Cs2Ag2ThS4 in C2/m | PBEsol | compression modulus: 38 GPa
MgCd2ZnO4 in P3m1 | r²SCAN | lattice parameter a: 3.394 Å | lattice constant c: 11.21 Å | volumetric mass density: 5.622 g/cm^3 | mean nearest-neighbour distance: 2.038 Å
Sr2GeSe4 in Ama2, -2.25% isotropic strain within the (001) plane | r2SCANh | calculated smallest direct gap: 2.613 eV; vs measured: unstrained Sr2GeSe4 (Ama2): band gap 2.0 eV (optical)
AgPt2Ga in I4/mmm, using the MgPt2Ga cell parameters | HSE06 | calculated band gap: 0.00 eV
BaSr2Cd in I4/mmm | PBEsol | compression modulus: 16 GPa
Hf4AsN2S in P-6m2 | r²SCAN | volume: 14.8 Å3/atom
CsVS2 in C2/c | PBEsol (remark: without LO-TO splitting) | highest Γ-point phonon frequency: 469 cm^-1
TaNb3Mo4 in Pmmm | r2SCAN+SOC | heat of formation: -0.15 eV/atom
Ca2AgSn in Fm-3m | LDA | average DOS within approximately ±0.2 eV of the Fermi level: 0.424 states/eV per atom | mean magnitude of the group velocity on the Fermi surface: 5.868 10⁵ m/s
ZnAlAsS in R3m | WC | hole effective mass (harmonic mean over directions): 0.271 m₀ | G_VRH: 34.37 GPa | VRH Young's modulus: 88.72 GPa | elastic constant C11: 123.7 GPa | elastic constant C12: 46.74 GPa
L12 Pt3Ag, +1.6% [001] uniaxial strain | v2-sregTM | average DOS within approximately ±0.2 eV of the Fermi level: 0.920 states/eV per atom | mean magnitude of the group velocity on the Fermi surface: 4.235 10⁵ m/s
WP2 in C2/m, -1.5% [100] uniaxial strain | PBEsol | volume: 14.3 Å3/atom; vs measured: unstrained WP2 (C2/m): volume 14.60 Å³/atom (diffraction)
AgCuGa2Se4 in I-42m | HISS+SOC | calculated smallest direct gap: 1.240 eV | hole effective mass (harmonic mean over directions): 0.274 m₀
AgSn2 in Fm-3m | PBEsol+D3(BJ) (remark: doubtful) | average DOS within approximately ±0.2 eV of the Fermi level: 0.497 states/eV per atom | mean magnitude of the group velocity on the Fermi surface: 10.64 10⁵ m/s
SnCl3Br in Pmn21 | r2SCAN+D3(BJ) | lowest Γ-point phonon frequency excluding acoustic modes (imaginary reported as negative): 26.04 cm^-1
TaPt in P4/nmm, +3% isotropic strain within the (100) plane | EAM (force field) | lowest Γ-point phonon frequency excluding acoustic modes (imaginary reported as negative): 77.91 cm^-1
Ta2TiSi3C6 in P3m1, +3.6% shear strain between [0001] and [11-20] | PBEsol | average DOS within approximately ±0.4 eV of the Fermi level: 0.310 states/eV per atom | strain energy: 2.155 meV/atom | shearing stress: 1.540 GPa
HfNbSi2O7 in C2 | rSCAN | average DOS within approximately ±0.4 eV of the Fermi level: 0.271 states/eV per atom
Pt2Ge2TeS in P21, under an applied pressure of 5 GPa | PBEsol | lowest Γ-point phonon frequency excluding acoustic modes (imaginary reported as negative): 91.36 cm^-1
AgGeSiAs3 in P1 | HSE06 | calculated band gap: 0.00 eV
BeAg2HfTe3Se in P1 | HSE06 | me*: 0.60 m₀
chalcopyrite ZnGeAs2, +1.2% isotropic strain within the (110) plane | GW (G0W0 from HSE06) | calculated band gap: 1.19 eV; vs measured: unstrained ZnGeAs2 (I-42d): band gap 1.15 eV
Y3AlN4 in R-3m | r²SCAN | volume: 13.0 Å3/atom
CoNi2Cd3 in P4/mmm, using the CoNi2Ga3 cell parameters | HSE06 (remark: without LO-TO splitting) | highest Γ-point phonon frequency: 325 cm^-1
TaRh in P4/mmm, using the VRh cell parameters | r²SCAN | mean nearest-neighbour distance: 2.642 Å | average nearest-neighbor distance at the 12-coordinate Ta site: 2.668 Å
BaPbO3 in R-3 | PBEsol | static dielectric constant: 15.4
FePt2Ni in P4/mmm, -2.25% [001] uniaxial strain | r2SCAN+SOC | total magnetic moment per atom: 1.27 μ_B/atom
Pd2Ni in I4/mmm, +1% [001] uniaxial strain | r²SCAN | lattice parameter a: 2.732 Å | lattice constant c: 10.97 Å | volumetric mass density: 11.01 g/cm^3 | mean nearest-neighbour distance: 2.583 Å | minimum first-shell distance around Pd: 2.583 Å | distance from Pd to its farthest first-shell neighbor: 2.822 Å
Sr2LaTaSe6 in R-3 | optB86b-vdW | hole effective mass (harmonic mean over directions): 0.352 m₀
As2Se2IBr in Pm | LDA | volume: 26.9 Å3/atom
Y4InGaN6 in P2/m, on the lattice of Sc4InGaN6 | HSE06 | calculated smallest direct gap: 1.967 eV
W6GeSi2 in P-62m, using the Ti6GeSi2 cell parameters | PBEsol | average DOS within approximately ±0.2 eV of the Fermi level: 0.645 states/eV per atom